DFT results

Compound  Space group  Case  Functional  Result  measured
VPd₆In  P4/mmm, #123  -  GGA-PBEsol  electronic density of states near the Fermi level (within about 0.2 eV) 0.548 states/eV per atom; DOS spin polarization near EF 24.51 %; polycrystalline shear modulus in the Voigt-Reuss-Hill approximation 81.32 GPa; Young's modulus (Voigt–Reuss–Hill average) 214.0 GPa; elastic constant C11 271.7 GPa; elastic constant C12 159.7 GPa  -
MgScAuCu  F4̄3m, #216  at the lattice parameters of MgScIrCu  HSE  electronic density of states near the Fermi level (within about 0.2 eV) 0.435 states/eV per atom; ⟨vF⟩ 7.320 10⁵ m/s  -
PtNiGe₂Si₂  R3̄m, #166  uniaxial [0001] strain of +2.4%, laterally clamped  optPBE-vdW  electronic density of states near the Fermi level (within about 0.2 eV) 0.352 states/eV per atom  -
ZrTaSi  P4/nmm, #129  -  PBEsol+SOC  electronic density of states near the Fermi level (within about 0.2 eV) 0.447 states/eV per atom  -
FePt₂Ni  P4/mmm, #123  ε_[001] = -2.25%, uniaxial  LDA  electronic density of states near the Fermi level (within about 0.2 eV) 1.016 states/eV per atom; ⟨vF⟩ 2.898 10⁵ m/s; DOS spin polarization near EF -54.59 %; largest local spin magnetic moment μ_spin 3.057 μB  -
NbPt  Amm2, #38  -  AM05  electronic density of states near the Fermi level (within about 0.2 eV) 0.975 states/eV per atom  -
YRuGa  P6̄2m, #189  at the lattice parameters of ScRuGa  r²SCAN+SOC  electronic density of states near the Fermi level (within about 0.2 eV) 0.595 states/eV per atom  -
YNiNS  R3̄m, #166  -  optB86b-vdW  electronic density of states near the Fermi level (within about 0.2 eV) 0.562 states/eV per atom  -
RhAg₂Ga  P4/mmm, #123  -  AM05  electronic density of states near the Fermi level (within about 0.2 eV) 0.236 states/eV per atom; ⟨vF⟩ 6.473 10⁵ m/s  -
In  I4/mmm  +2% uniaxial strain along [001]  BLYP  electronic density of states near the Fermi level (within about 0.2 eV) 0.559 states/eV per atom; ⟨vF⟩ 11.75 10⁵ m/s; Drude plasma energy ħω_p averaged over directions 8.534 eV; Drude ħω_p (ab-plane component) 8.614 eV; c-axis unscreened plasma energy 8.373 eV; product of resistivity and electron mean free path, averaged over directions 8.977 10⁻¹⁶ Ω m²  unstrained In (I4/mmm): plasma energy 10.9 eV (unrestricted Drude plus two-Lorentz fit)
HfGa₅  Cmmm, #65  at the lattice parameters of HfAl₅  LAK  electronic density of states near the Fermi level (within about 0.2 eV) 0.407 states/eV per atom  -
LaNi2B2C  I4/mmm  on the lattice of LaIr2B2C  vdW-DF  electronic density of states near the Fermi level (within about 0.2 eV) 0.480 states/eV per atom  -